First-principles data

At the r2SCAN+rVV10 level, the (1 0 1) facet of La5Cu4Zn intermetallic (P4/mmm) (t_film = 14.1 Å) shows a work function of 3.35 eV. According to r2SCAN, the (1 0 0) facet of CoAu2Zn5 intermetallic (I4/mmm) (t_film = 7.9 Å) has a work function of 4.39 eV. According to PBEsol, the (11-20) facet of calcium platinum arsenide (CaPtAs) (P-6m2) (t_film = 4.2 Å) has a work function of 3.86 eV. At the r2SCAN+SOC level, the (11-20) facet of La3GeS2 (P-3m1) (t_film = 6.4 Å) shows a work function of 2.92 eV. At the r2SCAN+SOC level, the (11-20) facet of zirconium niobium tungsten nitride (ZrNb2WN4) (P3m1) (t_film = 7.4 Å) shows a work function of 3.88 eV. At the PBEsol level, the (1 0 0) facet of lanthanum rhodium silicide (LaRhSi2) (P21/m) (t_film = 8.8 Å) shows a work function of 2.86 eV. At the LDA level, a freestanding sheet of SbSe2 shows a work function of 5.59 eV. According to HSE06, a (100) surface slab of SrPtAuSn2 intermetallic (≈9-Å-thick layer with the outermost Sn substituted by Pb, indices in the ordered crystal's lattice basis) has a work function of 3.86 eV. According to r2SCAN, the (11-20) facet of Mg3Ni2In2 intermetallic (R-3m) (t_film = 11.2 Å) has a work function of 4.21 eV. According to PBEsol, the (100) surface of Sr2Pt2In (C2/c) (19.9 Å film) has a work function of 2.92 eV. According to rVV10, a sheet of PtTe2 (C2/m) (3 layers) has a work function of 4.63 eV. In the lab, PtTe2 (1T, P-3m1) shows a work function of 4.65 eV (single crystal, (001) face, ultraviolet photoelectron spectroscopy). According to r2SCAN, the (100) surface of YMn2PN (Cmcm) (5.4 Å film) has a work function of 3.62 eV. According to PBEsol, the (1 1 0) facet of tungsten titanium oxide (WTiO4) (Pmc21) (t_film = 7.2 Å) has a work function of 4.35 eV. At the HSE06 level, a (11-20) film of BaPdAgZn (about 9 Å thick) shows a work function of 3.15 eV. At the r2SCAN level, the (1 0 1) facet of CaPd4In2 intermetallic (I4/mcm) (t_film = 11.6 Å) shows a work function of 3.97 eV. According to rVV10, the (0 0 1) facet of neptunium selenide (Np2Se5) (P42/nmc) (t_film = 10.3 Å) has a work function of 4.47 eV. According to r2SCAN, the (3 1 1) facet of Cu3Au-type TiIr3 (t_film = 5.8 Å) has a work function of 4.54 eV. According to r2SCAN+D3(BJ), a freestanding sheet of Ta2ReS5Se (Cm) (layer count 1) (remark: doubtful) has a work function of 6.05 eV. At the r2SCAN level, the (1 0 0) facet of TaCo4Al3 intermetallic (I4/mmm) (t_film = 6.1 Å) shows a work function of 4.65 eV. At the r2SCAN level, the (1 0 0) facet of yttrium cobalt silicide (YCo2Si2) (I4/mmm) (t_film = 7.7 Å) shows a work function of 4.28 eV. At the HSEsol level, the (100) surface of Pd5Au4Ag2 (P-1) (4.8 Å film) shows a work function of 5.24 eV. According to LDA, the (11-20) facet of titanium cobalt silicide (TiCoSi4) (R-3m) (t_film = 5.4 Å) has a work function of 4.65 eV. According to LDA, the (1 0 0) facet of VNi2Ga intermetallic (I4/mmm) (t_film = 3.9 Å) has a work function of 4.96 eV. According to PBEsol, the (1 0 1) facet of Mg5Ni intermetallic (P4/mmm) (t_film = 9.0 Å) has a work function of 3.40 eV. At the r2SCAN+D3(BJ) level, the (1 0 0) facet of Ti5Zn2Al intermetallic (I4/mmm) (t_film = 9.9 Å) shows a work function of 3.95 eV. At the PBEsol level, the (1 1 0) facet of tetrataenite (NiFe) (t_film = 7.0 Å) shows a work function of 4.75 eV. At the PBEsol level, the point defect Ag(Ca) in a sheet of CaMgSbI (1 in every 8 substituted) (remark: doubtful) shows a work function of 5.92 eV. According to r2SCAN, the (1 1 0) facet of Ag2Cu7 intermetallic (Immm) (t_film = 6.3 Å) has a work function of 4.65 eV. According to SCAN+rVV10, the (1 1 0) facet of Sc2Au3Ag intermetallic (P4mm) (t_film = 12.4 Å) has a work function of 4.37 eV. At the r2SCAN level, the (100) surface of U2Pt2In (P4/mbm) (7.7 Å film) (remark: not the ground state) shows a work function of 3.43 eV. According to PBEsol, the (10-10) facet of LaScPd2Ga2 intermetallic (P-3m1) (t_film = 11.5 Å) has a work function of 4.40 eV. At the r2SCAN level, a (100) surface slab of BaPt2Ga2 intermetallic (thickness: approx. 9 Å) shows a work function of 3.38 eV.